Formula	Symmetry	System	Functional	Result	experiment
Ba2ZnS3 (barium zinc sulfide)	Pnma	-	GW (G0W0@r2SCAN)	calculated band gap 3.26 eV	band gap 3.18 eV (powder, optical absorption spectrum)
C15 Fe2Zr	-	-	PBEsol	formation energy -0.31 eV/atom	formation enthalpy -75 kJ/mol, or -0.26 eV/atom
ZnCd3S2Te2	R3m	under biaxial strain of -0.5% in the (0001) plane	PET-MAD-S 1.6 (machine-learned potential)	energy relative to the unstrained cell 0.391 meV/atom; mean in-plane stress, positive in tension -0.445 GPa	-
SrTiV2O8 (strontium titanium vanadium oxide)	P-3m1	under biaxial strain of +2.4% in the (11-20) plane	r2SCAN	electron effective mass 1.10 m_e	-
Mn2NiMoO6 (manganese nickel molybdenum oxide)	R3	-	LDA+U	magnetic moment 0.95 μB/atom	-
CsBrF2	P63/mmc	-	BEEF-vdW	calculated band gap 2.93 eV	-
Mg5SSeTe3	R3m	-	PBEsol	electron effective mass 0.20 m_e	-
intermetallic PdInSn4	P4/mmm	-	SCAN+rVV10	density of states within about 0.2 eV of the Fermi level 0.390 states/eV per atom	-